Simulation summary

According to r2SCAN+rVV10, wurtzite AlN with Sc on 41.7% of the cation sites, with the dopants filling adjacent basal planes in turn (stress-free, Al28Sc20N48 cell) has a lattice constant a of 3.269 Å and a c lattice parameter of 5.163 Å.
At the LDA level, wurtzite GaN co-doped with Ca (8.33% of cation sites) and Hf (8.33% of cation sites) (zero pressure, one Ga40Ca4Hf4N48 SQS) (remark: not checked against measurements) shows a lattice constant a of 3.235 Å and a c lattice parameter of 5.183 Å.
At the PBEsol level, wurtzite Al0.75Sc0.25N with Mg on 6.25% of the cation sites and compensating vacancies on 2.08% of the N sites (stress-free, one quasi-random Al33Sc12Mg3N47 cell) (remark: not checked against measurements) shows a lattice constant a of 3.254 Å and a c lattice parameter of 4.980 Å.
According to PBEsol, polar orthorhombic (Pca2_1) ZrO2, La on 6.25% of cation sites, Ce on 3.12% of cation sites, compensating O vacancies on 1.56% of O sites (zero pressure, one Zr29La2CeO63 SQS) (remark: not checked against measurements) has a lattice constant a of 5.285 Å, a b lattice parameter of 5.089 Å and a c lattice parameter of 5.137 Å.
At the HSE06 level, wurtzite GaN with Ca on 25% of the cation sites and Sn on 25% of the cation sites (stress-free, one quasi-random Ga24Ca12Sn12N48 cell) (remark: not checked against measurements) shows a lattice constant a of 3.419 Å and a c lattice parameter of 5.423 Å.
According to PBEsol, SrCu2Ga [R-3m] has an a-axis length of the hexagonal cell of 4.214 Å and a c_hex of 15.807 Å.
According to r2SCAN, polar orthorhombic (Pca21) ZrO2 with In on 12.5% of the cation sites and Nb on 12.5% of the cation sites (stress-free, one quasi-random Zr24In4Nb4O64 cell) (remark: not checked against measurements) has a lattice constant a of 5.296 Å, a b lattice parameter of 5.053 Å and a c lattice parameter of 5.094 Å.
At the LDA level, wurtzite AlN co-doped with Zn (16.7% of cation sites) and Ta (8.33% of cation sites) (zero pressure, one Al36Zn8Ta4N48 SQS) (remark: not checked against measurements) shows a lattice constant a of 3.140 Å and a c lattice parameter of 5.005 Å.
According to r2SCAN, Chevrel-phase NaMo6Se8 has an a-axis length of the hexagonal cell of 9.710 Å and a c_hex of 11.806 Å.
At the r2SCAN+rVV10 level, wurtzite GaN with Ca on 33.3% of the cation sites and Ta on 16.7% of the cation sites (stress-free, one quasi-random Ga24Ca16Ta8N48 cell) (remark: not checked against measurements) shows a lattice constant a of 3.464 Å and a c lattice parameter of 5.309 Å.
At the HSE06 level, wurtzite Al0.75Sc0.25N with Zn on 8.33% of the cation sites and Zr on 8.33% of the cation sites (stress-free, one quasi-random Al28Sc12Zr4Zn4N48 cell) (remark: not checked against measurements) shows a lattice constant a of 3.290 Å and a c lattice parameter of 5.015 Å.
At the r2SCAN level, Zr-substituted polar orthorhombic HfO2 (25% of cation sites) with plane-by-plane dopant filling of adjacent cation planes normal to the Pca2_1 c axis (Hf24Zr8O64 supercell, cell shape and volume relaxed to zero stress) shows a lattice constant a of 5.257 Å, a b lattice parameter of 5.040 Å and a c lattice parameter of 5.069 Å.
At the PBEsol level, polar o-Hf0.5Zr0.5O2 with 6.25% of the cations replaced by Ga and 1.56% of the O sites left vacant as compensation ((111)-oriented film at 0% biaxial strain, single Hf15Zr15Ga2O63 special quasirandom structure) (remark: not checked against measurements) shows a lattice constant a of 5.237 Å, a b lattice parameter of 5.022 Å and a c lattice parameter of 5.048 Å.
According to r2SCAN+rVV10, wurtzite GaN alloyed with Sc at 16.7% of the cation sites ((0001)-oriented film at +1% biaxial strain, single Ga40Sc8N48 special quasirandom structure) (remark: not checked against measurements) has a lattice constant a of 3.267 Å and a c lattice parameter of 5.157 Å.
At the r2SCAN+rVV10 level, TiO2 (anatase, 8 f.u. cell, 2 Ge in place of Ti) (stress-free C2/m structure, one SQS configuration, indexed on the ideal anatase cell with a ≤ b) (remark: not checked against measurements) shows an a of 3.741 Å, a b-axis lattice constant of 3.754 Å, a unit cell parameter c of 9.490 Å, a V/Z of 33.31 Å³ and a max. cell-angle deviation from 90° of 0.2 °.
According to r2SCAN, polar orthorhombic (Pca2_1) ZrO2, Ga on 6.25% of cation sites, Sc on 6.25% of cation sites, compensating O vacancies on 3.12% of O sites (zero pressure, one Zr28Ga2Sc2O62 SQS) (remark: not checked against measurements; the polar phase is strongly distorted) has a lattice constant a of 5.271 Å, a b lattice parameter of 5.079 Å and a c lattice parameter of 5.095 Å.
According to HSE06, wurtzite GaN with Zn on 8.33% of the cation sites and Si on 8.33% of the cation sites (stress-free, one quasi-random Ga40Zn4Si4N48 cell) (remark: not checked against measurements) has a lattice constant a of 3.171 Å and a c lattice parameter of 5.161 Å.
At the r2SCAN level, Na2In [C222_1] (a < c < b) shows an a of 8.793 Å, a b lattice parameter of 13.729 Å and a unit-cell parameter c of 11.633 Å.
At the r2SCAN+rVV10 level, cation-deficient rocksalt Al0.67Sc0.33N with 6.25% Ti and 2.08% compensating vacancies on the cation sublattice (zero pressure, one Al28Sc16Ti3N48 SQS) (remark: not checked against measurements) shows a lattice constant a of 4.227 Å.
At the PBEsol level, zincblende Ga0.75Sc0.25N with 12.5% Lu cation substitution (zero pressure, one Ga30Sc12Lu6N48 SQS) (remark: not checked against measurements) shows a lattice constant a of 4.658 Å.
At the r2SCAN+rVV10 level, polar orthorhombic (Pca2_1) HfO2, Al on 12.5% of cation sites, Ti on 6.25% of cation sites, compensating O vacancies on 3.12% of O sites (zero pressure, one Hf26Al4Ti2O62 SQS) (remark: not checked against measurements; the polar phase is strongly distorted) shows a lattice constant a of 5.214 Å, a b lattice parameter of 4.954 Å and a c lattice parameter of 5.022 Å.
At the LDA level, SrTiO3 (perovskite, 4 f.u.) with Sc-for-Ti substitution (×1) and interstitial H (×1) (lowest-energy configuration found, zero stress, space group P1, pseudocubic axes with a ≤ b ≤ c) (remark: not checked against measurements) shows an a of 3.815 Å, a b-axis lattice constant of 3.886 Å, a unit cell parameter c of 4.011 Å, a V/Z of 59.46 Å³, a ⟨B–X–B⟩ angle (B = octahedral cation, X = bridging anion) of 166.1 ° and a max. cell-angle deviation from 90° of 0.2 °.
At the LDA level, wurtzite AlN alloyed with In at 16.7% of the cation sites ((0001)-oriented film at -3% biaxial strain, single Al40In8N48 special quasirandom structure) (remark: not checked against measurements) shows a lattice constant a of 3.059 Å and a c lattice parameter of 5.163 Å.
At the r2SCAN level, Sr3Ir4Sn4 [I-43m] shows an a of 8.113 Å. Measurements on it find a = 8.079 Å (X-ray diffraction of powder and single crystal).
According to r2SCAN+rVV10, zincblende ZnO with 8.33% Cd cation substitution (zero pressure, one Zn44Cd4O48 SQS) (remark: not checked against measurements) has a lattice constant a of 4.579 Å.
At the LDA level, TiO2 with a rutile-type crystal structure ((100) film strained 25% of the way to the lattice of IrO2, space group P42/mnm, the ideal rutile cell's axes) (remark: not checked against measurements) shows an a of 4.522 Å, a b-axis lattice constant of 4.524 Å, a unit cell parameter c of 2.974 Å and a V/Z of 30.42 Å³.
According to PBEsol, wurtzite ZnO co-doped with Li (16.7% of cation sites) and Al (16.7% of cation sites) (zero pressure, one Zn32Li8Al8O48 SQS) (remark: not checked against measurements) has a lattice constant a of 3.190 Å and a c lattice parameter of 5.104 Å.
At the LDA level, o-ZrO2 (Pca2₁, polar) with 6.25% of O sites vacant and uncompensated (Zr32O60 supercell, cell shape and volume relaxed to zero stress) (remark: not checked against measurements) shows a lattice constant a of 5.213 Å, a b lattice parameter of 5.021 Å and a c lattice parameter of 4.980 Å.
At the PBEsol level, TiO2 with a rutile-type crystal structure (epitaxial (001) film, -2% misfit strain, P42/mnm phase, ideal rutile frame with a ≤ b) (remark: not checked against measurements) shows an a of 4.501 Å, a b-axis lattice constant of 4.501 Å, a unit cell parameter c of 2.980 Å and a V/Z of 30.19 Å³.
At the RPBE level, LiPd [P-6m2] shows an a of 2.831 Å and a unit-cell parameter c of 4.214 Å. Measurements on it find a = 2.767, c = 4.131 Å (diffraction).
At the PBEsol level, TiO2 with a rutile-type crystal structure ((110) film strained 50% of the way to the lattice of RuO2, space group Cmm2, the ideal rutile cell's axes a ≤ b) (remark: not checked against measurements) shows an a of 4.547 Å, a b-axis lattice constant of 4.547 Å, a unit cell parameter c of 3.016 Å, a V/Z of 31.18 Å³ and a max. cell-angle deviation from 90° of 0.4 °.
At the LDA level, Be-doped layered hexagonal ZnO (33.3% of cation sites, layers held flat) (zero pressure, one Zn32Be16O48 SQS) (remark: not checked against measurements) shows a lattice constant a of 3.122 Å and a c lattice parameter of 4.611 Å.